Calculated properties

At the optB88-vdW level, the point defect Br$_{Se}$ in TiHfSe$_{2}$Te$_{2}$ (P2/m, monoclinic) (site fraction 1/8) shows an energy of substitution of -0.5 eV. At the PBE level, SnPb$_{4}$MgSe$_{2}$S$_{4}$ (Pm, monoclinic) shows a density ρ of 6.621 g/cm3, an average nearest-neighbor distance ⟨d$_{NN}$⟩ of 2.854 Å, a unit cell dimension a of 7.294 Å, a cell length b of 4.181 Å, a unit cell dimension c of 10.34 Å and an interaxial angle β in the conventional cell of 90.03 °. Measurements on In2O3 (Ia-3) find an optical gap of 3.75 eV (direct, undoped). At the PBE0@PBE level, In2O3 (Pbcn) shows a calculated direct band gap of 3.163 eV. At the PET-MAD-S 1.6+D3(BJ) (machine-learned potential) level, the (10-10) surface of In5GaP6 (P31m) (18.7 Å film) shows a specific surface energy of 0.8 J/m². At the PBE level, AlGaInAs$_{3}$ (P3m1, trigonal) shows a calculated bandgap of 0.3 eV. According to PBEsol, a neutral Ni vacancy in HfCoNiSi2 (C2/m) (30-atom cell) has an average outward breathing displacement of the defect's nearest neighbours of -0.231 Å and a maximum host-atom displacement Δr$_{max}$ of 0.259 Å. In experiments on ZnSe (P63mc), the volume is 22.39 Å³/atom (diffraction). According to PBE, hexagonal ZnSe has a mean atomic volume of 24 Å3/atom. At the PBE level, the (100) surface of NaAg4Br5 (C2/m) (12.0 Å film) shows an average nearest-neighbor distance ⟨d$_{NN}$⟩ of 2.740 Å, a slab thickness d between the centres of the outermost atoms of 11.49 Å and a minimum interatomic distance of 2.633 Å. According to SevenNet-0+D3(BJ) (machine-learned potential), the neutral point defect Va$_{Sb}$ in AlIn$_{2}$As$_{2}$Sb (P3m1, trigonal) (vs. pure elements, 24 atoms/cell) has a formation energy of 1.0 eV. At the PBEsol level, the neutral point defect Va$_{Cd}$ (next to 4 S) in Cd$_{5}$S$_{2}$Se$_{2}$Te (I$\bar{4}$m2, tetragonal) (vs. pure elements, 30 atoms/cell) shows a formation energy of 3.7 eV. According to PBE, the PdSeS(010) surface (P2$_{1}$/c, monoclinic) (thickness t = 5.7 Å) has a valence band maximum below the vacuum level of 5.2 eV. According to PBE+D3(BJ), a two-dimensional crystal of NiPS$_{3}$ (C2/m, monoclinic) (1 monolayer) (remark: not the ground state) has a net magnetic moment μ of 0.4 μB/atom.